Calculated properties

## SrP4 [P21/c], neutral P_i center, cell size N_atoms = 30
DSH results
remark: doubtful: the moment doesn't fit the electron count, so bands are partly filled on this k-mesh
computed widest gap near the Fermi level: 0.727 eV
computed gap between filled and empty levels: 0.000 eV
net spin moment of the cell: 0.500 μB
largest spin moment on one atom: 0.112 μB

## ZnO
DFT (PBEsol) results
computed widest gap near the Fermi level: 0.680 eV
computed gap between filled and empty levels: 0.680 eV
observed: band gap 3.2 eV (wurtzite)

## Cd5ZnS5Te [Cm]
GW (G0W0 from r2SCAN) results
computed widest gap near the Fermi level: 1.370 eV
computed gap between filled and empty levels: 1.370 eV

## Sn2Pb2MgS5 [R3m]
hybrid DFT (HSE06) results
computed widest gap near the Fermi level: 0.304 eV
computed gap between filled and empty levels: 0.304 eV

## stannite-type HgCu2SiTe4, Se_Te center, 1 out of 16
CAM-B3LYP results
computed widest gap near the Fermi level: 3.374 eV
computed gap between filled and empty levels: 3.374 eV

## Cu3FrS2 [P-3m1], neutral Cu_i center, cell size N_atoms = 36
hybrid DFT (HSE06) results
computed widest gap near the Fermi level: 1.454 eV
computed gap between filled and empty levels: 0.537 eV
net spin moment of the cell: 1 μB
largest spin moment on one atom: 0.169 μB

## ilmenite-type SnCaO3, Se_Sn center, 1 out of 6
evGW0@r2SCAN results
computed widest gap near the Fermi level: 4.135 eV
computed gap between filled and empty levels: 4.135 eV
observed: undoped SnCaO3 (R-3): band gap 4.4 eV (powder, optical absorption)

## Mg2SiTe4 [I-42m]
DFT (LDA) results
computed widest gap near the Fermi level: 1.506 eV
computed gap between filled and empty levels: 1.506 eV

## Zn5CdS4Te2 [P3m1], neutral V_S center (site 2 of 4), cell size N_atoms = 36
DFT (r2SCAN) results
computed widest gap near the Fermi level: 0.520 eV
computed gap between filled and empty levels: 0.520 eV

## PtAgScO4 [Imma], neutral V_O center (next to 1 Ag, 1 Pt and 2 Sc), cell size N_atoms = 28
AM05 results
computed widest gap near the Fermi level: 0.831 eV
computed gap between filled and empty levels: 0.831 eV

## Bi4Ga4CdS [Cm]
hybrid DFT (HSE06) results
computed widest gap near the Fermi level: 0.242 eV
computed gap between filled and empty levels: 0.242 eV

## GaHgTlF6 [P312]
DFT (r2SCAN) results
computed widest gap near the Fermi level: 3.020 eV
computed gap between filled and empty levels: 3.020 eV

## ordered Sc0.125In0.75Al0.125N [C2/m]
PBE0 results
computed widest gap near the Fermi level: 2.431 eV
computed gap between filled and empty levels: 2.431 eV

## RhLiSe2 [P-3m1]
DD-r2SCANH results
computed widest gap near the Fermi level: 1.085 eV
computed gap between filled and empty levels: 1.085 eV

## Na2LiScCl6 [R3], neutral Cl vacancy (site 1 of 2), 40-atom cell
r2SCAN+D3(BJ)-ATM results
computed widest gap near the Fermi level: 4.116 eV
computed gap between filled and empty levels: 0.318 eV

## Ruddlesden-Popper TiSr2O4, W_Ti center, 1 out of 9
DD-r2SCANH results
computed widest gap near the Fermi level: 3.429 eV
computed gap between filled and empty levels: 0.789 eV
observed: undoped TiSr2O4 (I4/mmm): band gap 3.25 eV (powder, photoelectrochemical photocurrent spectrum)

## kesterite Cu2ZnSnSe4 [I-4]
DFT (LDA) results
computed widest gap near the Fermi level: 0.251 eV
computed gap between filled and empty levels: 0.039 eV
observed: band gap 1.0 eV

## Ca2SrO3 [P-3m1], Br_O center (next to 3 Ca and 3 Sr), 1 out of 12
r2SCAN+D4 results
computed widest gap near the Fermi level: 3.608 eV
computed gap between filled and empty levels: 0.000 eV

## cubic SrTiO3 [Pm-3m], Ce substituting for Ti, 1 in 8
DFT (r2SCAN) results
computed widest gap near the Fermi level: 2.278 eV
computed gap between filled and empty levels: 2.278 eV
observed: undoped SrTiO3 (Pm-3m): band gap 3.2 eV (powder, photoelectrochemical photocurrent spectrum)

## MgCa3O4 [Pmmm]
LAK results
computed widest gap near the Fermi level: 4.716 eV
computed gap between filled and empty levels: 4.716 eV

## Cd2HgZnTe4 [R3m], As substituting for Te (next to 1 Cd and 3 Hg), 1 in 16
hybrid DFT (HSE06) results
computed widest gap near the Fermi level: 0.902 eV
computed gap between filled and empty levels: 0.000 eV

## InSc5YN7 [R3m], neutral Y_Sc center (site 2 of 5), cell size N_atoms = 42
hybrid DFT (HSE06) results
computed widest gap near the Fermi level: 1.302 eV
computed gap between filled and empty levels: 1.302 eV

## In6GaN7 [R-3], neutral In vacancy, 28-atom cell
TASK results
computed widest gap near the Fermi level: 1.380 eV
computed gap between filled and empty levels: 0.000 eV

## IrPTe [Pbca], N_P center, 1 out of 8
hybrid DFT (HSE06) results
computed widest gap near the Fermi level: 1.334 eV
computed gap between filled and empty levels: 1.334 eV